With PW91, we obtain for AgNaS (space group Pnma, orthorhombic) (remark: doubtful: it includes the strain energy of another functional's geometry) an energy of formation of -0.54 eV/atom.

With DFT (PBEsol), we obtain for LaSO (space group Cmce, orthorhombic) (-1.5% uniaxial strain along [100]) a longest distance from La to its first shell of neighbours of 2.402 Å and a mean transverse strain of 0.393 %.

With HSE06@PBE, we obtain for ordered Mg$_{0.5}$Zn$_{0.5}$O (space group P3m1, trigonal) (at 10 GPa) a theoretical smallest direct gap of 3.841 eV. When Mg0.5Zn0.5O (alloy, P63mc) is measured, the band gap is 4.5 eV (film).

Calculations on LaBi5Al2O12 (space group Cm) with mBJ yield a mean electron mass of 0.86 m_e.

Calculations on Al$_7$Cu$_3$Co$_4$ (space group P3m1, trigonal) (+1.6% uniaxial strain along [11-20]) with EAM (force field) (remark: doubtful: it relaxed to a cell whose proportions differ from the given one's by over 8%) yield an energy relative to the unstrained cell of 0.911 meV/atom and a uniaxial stress, positive in tension of 1.289 GPa.

Calculations on Cu$_2$SrO$_3$ (space group Cmmm, orthorhombic) with DFT (PBE) (remark: doubtful) yield a lattice constant c of 3.553 Å. Experiment gives it a = 3.931, b = 11.563, c = 3.493 Å (powder, diffraction, on the paper's own axes).

Calculations on GeSi3O8 (space group Cmmm) (-1.5% biaxial strain in the (001) plane) with DFT (PBEsol) yield a longest distance from Si to its first shell of neighbours of 1.809 Å and a strain normal to the (001) plane of 0.880 %.

Calculations on Al$_6$MoTi (space group Cmmm, orthorhombic) with DFT (PBEsol) yield a theoretical band gap of 0.00 eV.

With DFT (PBE), we obtain for ordered Sn$_{0.5}$Ge$_{0.5}$C$_7$ (space group P$\bar{4}$m2, tetragonal) (at 16 GPa) a change in volume of -4.885 %.

Calculations on NbKO$_2$S (space group P4mm, tetragonal) with DFT (PBE) yield a lattice constant a of 3.849 Å, a lattice constant c of 6.407 Å, a density of 3.431 g/cm³, a mean distance to the nearest neighbour of 2.207 Å, a shortest distance from K to its first shell of neighbours of 2.826 Å and a longest distance from K to its first shell of neighbours of 3.153 Å.

Calculations on SnPtTe4 (space group P-3m1) with optB88-vdW yield a volume of 29.6 Å³/atom.

Calculations on GeTi$_2$O$_6$ (space group C222, orthorhombic) with vdW-DF-C09 yield a mean electron mass of 2.98 m_e.

With PET-MAD-S 1.6 (machine-learned potential), we obtain for Pb$_7$S$_2$Se$_5$ (space group Immm, orthorhombic) (remark: without LO-TO splitting) a top optical phonon of 207 cm-1.

Calculations on CrTa$_2$N$_3$ (space group Immm, orthorhombic) with r2SCAN+rVV10 yield a net moment of 0.49 μB/atom.

With rSCAN, we obtain for PbFe$_4$Si$_3$ (space group R3, rhombohedral) (remark: doubtful: it includes the strain energy of another functional's geometry) an energy of formation of 0.19 eV/atom.

Calculations on Nb2HfO6 (space group P42/mnm) with PET-OMat-S (machine-learned potential) yield a bulk modulus of 212 GPa.

With DFT-LDA, we obtain for cubic gallium monoarsenide (-1.5% biaxial strain in the (110) plane) a volume of 21.7 Å³/atom. In experiments on unstrained GaAs (F-43m), the volume is 22.59 Å³/atom (diffraction).

With PBE+D3(BJ), we obtain for NbLuSe$_4$ (space group P$\bar{6}$m2, hexagonal) (-1% biaxial strain in the (0001) plane) a lattice constant a of 3.492 Å, a lattice constant c of 13.07 Å, a density of 7.024 g/cm³, a mean distance to the nearest neighbour of 2.689 Å, a shortest distance from Nb to its first shell of neighbours of 2.613 Å and a longest distance from Nb to its first shell of neighbours of 2.613 Å.

With DFT (PBEsol), we obtain for Cs2GeCl6 (space group Fm-3m) (-2.25% biaxial strain in the (001) plane) a lowest optical phonon at the zone centre (negative if imaginary) of 49.45 cm⁻¹, a mean electronic relative permittivity of 3.066 and a long-wavelength refractive index (mean over directions) of 1.751. Experimentally, unstrained Cs2GeCl6 (I1_1, Fm-3m) has a refractive index of 1.68 (at 589 nm).

Calculations on In2TeS (space group Fmmm) (+2% biaxial strain in the (010) plane) with r2SCAN meta-GGA yield a theoretical smallest direct gap of 0.402 eV.

With DFT (PBE), we obtain for CrHfN (space group Cmmm, orthorhombic) (+2.25% shear strain between [100] and [001]) a density of states within about 0.2 eV of the Fermi level of 0.823 states/eV per atom, a spin polarisation near the Fermi level of 9.86 %, a largest spin moment on one atom of 0.771 μB, an energy relative to the unstrained cell of 2.156 meV/atom and a shear stress of 2.450 GPa.

With r2SCAN meta-GGA, we obtain for a 2D sheet of GeAsSe (+3% biaxial strain in its plane) an ionization energy of 5.95 eV.

Calculations on Hg$_3$S$_2$Se (space group P3m1, trigonal) (at 4 GPa) with Stillinger-Weber (force field) (remark: without LO-TO splitting) yield a top optical phonon of 362 cm-1.

With DFT (PBEsol), we obtain for rutile germanium oxide (remark: without LO-TO splitting) a top optical phonon of 817 cm-1. In experiments on it, the highest zone-centre phonon is 870 cm⁻¹ (rutile, B2g Raman).